{"compound": "In2PbSn2", "space_group": "Cmcm", "method": "DFT-r2SCAN", "average volume per atom [A^3/atom]": 28.3}
{"compound": "GeSe", "space_group": "#11", "method": "optB86b-vdW", "average volume per atom [A^3/atom]": 23.4, "experiment": "GeSe (Pnma): volume 22.91 Å³/atom (diffraction)"}